Computed values

1. cubic Y3Ga5O12 (yttrium gallium garnet) (Ia-3d): rVV10 calculated Eg 3.13 eV [experiment: optical gap 5.5 eV (295 K, absorption onset)]
2. ScNi (Pm-3m): HSEsol formation energy -0.50 eV per atom [experiment: formation enthalpy -89.4 kJ/mol, or -0.4633 eV/atom (powder, direct synthesis calorimetry)]
3. chalcopyrite CuAlS2 (I-42d): MS2 volume 18.3 Å3/atom [experiment: volume 18.57 Å³/atom (diffraction)]
4. EuBiW2O9 (Pnma): r2SCAN meta-GGA atomisation energy per atom 5.89 eV per atom
5. CsCl-type CsBr (Pm-3m), on the r2SCAN+rVV10 structure: G0W0 from r2SCAN calculated Eg 7.39 eV [experiment: band gap 7.3 eV (CsCl type, mostly low-temperature values)]
6. rock-salt vanadium monoxide: BLYP formation energy -1.79 eV per atom [experiment: formation enthalpy -431.8 kJ/mol (face-centred cubic, 298 K)]
7. brownmillerite dicalcium ferrite: revTPSS m_spin(Fe) 3.56 μB [experiment: ordered moment 4.5 μB (for Fe, 4.2 K)]
8. C15 HfCo2 (Fd-3m): HSEsol volume 14.3 Å3/atom [experiment: volume 13.68 Å³/atom (diffraction)]
9. cubic EuTiO3 (ETO) (Pm-3m): revPBE volume 12.3 Å3/atom [experiment: volume 11.91 Å³/atom (diffraction)]
10. Ca3Cr2Si3O12 (Ia-3d): DFT-LDA (remark: in its own antiferromagnetic order) net magnetic moment μ 0.00 μ_B/atom
11. orthorhombic calcium bromide: OFR2 formation energy -2.11 eV per atom [experiment: formation enthalpy -683.7 kJ/mol (quoted from a thermochemical compilation)]
12. FeSi-type osmium monosilicide: r2SCAN meta-GGA atomisation energy per atom 6.73 eV per atom